{"formula": "fluorite hafnia", "xc": "LAK", "calculated E_g (direct) [eV]": 4.483, "measured": "HfO2 (monoclinic, P21/c): smallest direct gap 5.61 eV (powder, 300 K, diffuse reflectance)"}
{"formula": "brookite titania", "case": "+0.5% biaxial strain parallel to (001)", "xc": "LAK", "calculated E_g (direct) [eV]": 2.937, "measured": "unstrained TiO2 (brookite, Pbca): band gap 3.2 eV (approximate)"}
{"formula": "vacancy-ordered double perovskite cesium hexachlorohafnate", "case": "+3% biaxial strain in (110), no Poisson relaxation", "xc": "PBEsol", "remark": "doubtful", "m_h* (harmonic average over directions) [m₀]": 2.071}
{"formula": "Zr6NiZn", "sg": "Pm-3", "case": "+1.6% uniaxial strain along [111]", "xc": "LDA (VWN)", "calculated band-gap energy [eV]": 0.00}
{"formula": "cesium copper iodide (CsCuI3)", "sg": "P63/mmc, no. 194", "xc": "PBE", "V/N [Å^3/atom]": 38.7}
{"formula": "rock-salt indium monoselenide", "xc": "SevenNet-l3i5 (machine-learned potential)", "remark": "doubtful: it includes the strain energy of another functional's geometry", "E − E(P63/mmc) [meV atom⁻¹]": 88.14}
{"formula": "zinc-blende cadmium sulphide", "case": "-0.5% biaxial strain parallel to (001)", "xc": "LDA", "strain energy [meV atom⁻¹]": 0.339, "mean in-plane stress σ_∥ (positive = tensile) [GPa]": -0.257}
{"formula": "MoW3Te8", "sg": "Imm2", "xc": "rev-vdW-DF2", "remark": "without LO-TO splitting", "maximum zone-center phonon frequency (no LO-TO splitting) [1/cm]": 270}
{"formula": "rubidium tetrachloroplatinate", "sg": "P4/mmm, no. 123", "case": "fixed Cs2PtCl4 cell", "xc": "PBEsol", "avg. NN distance r_NN [Å]": 2.640, "average nearest-neighbor distance at the 8-coordinate Rb site [Å]": 3.492}
{"formula": "zirconium tungsten silver sulfide (ZrWAg2S4)", "sg": "P3m1, no. 156", "case": "under 0.5 GPa", "xc": "PET-OMat-S+D3(BJ) (machine-learned potential)", "V/N [Å^3/atom]": 18.3}
{"formula": "ordered TiSi0.5Ge1.5", "sg": "C222, no. 21", "case": "+2% biaxial strain in (001), no Poisson relaxation", "xc": "PBE", "remark": "doubtful: the average over energy may be far from the value at the Fermi level itself, and can even change the other way", "near-Fermi-level density of states (DOS, window half-width ≈ 0.4 eV) [states/eV per atom]": 0.367}
{"formula": "fcc cobalt", "xc": "PBE", "near-Fermi-level density of states (DOS, window half-width ≈ 0.2 eV) [states/eV per atom]": 1.191, "mean carrier speed at the Fermi energy [10⁵ m/s]": 3.681, "spin polarization around the Fermi energy [%]": -74.42, "largest on-site spin moment [μB]": 1.677, "measured": "Co (cubic close-packed (fcc), nanocrystalline, Fm-3m): ordered moment 1.8 μB (film, 21.6 nm, for Co, 300 K, SQUID magnetometry)"}
{"formula": "Na-Ga compound Na9Ga4", "sg": "Cmcm, no. 63", "xc": "LDA", "near-Fermi-level density of states (DOS, window half-width ≈ 0.4 eV) [states/eV per atom]": 0.405}
{"formula": "Pt2NiPdGe2Si2", "sg": "Pm, no. 6", "case": "shear strain of +2.25% between the [100] and [001] directions", "xc": "SevenNet-0 (machine-learned potential)", "strain energy [meV atom⁻¹]": 1.087, "σ_shear [GPa]": 0.987}
{"formula": "tin platinum sulfide (Sn3PtS8)", "sg": "P-3m1, no. 164", "case": "fixed Sn3PtSe8 cell", "xc": "HSEsol", "calculated E_g (direct) [eV]": 1.272}
{"formula": "ordered InAs0.5Sb0.5", "sg": "P3m1, no. 156", "case": "under 1.5 GPa", "xc": "r2SCAN", "V/N [Å^3/atom]": 30.9}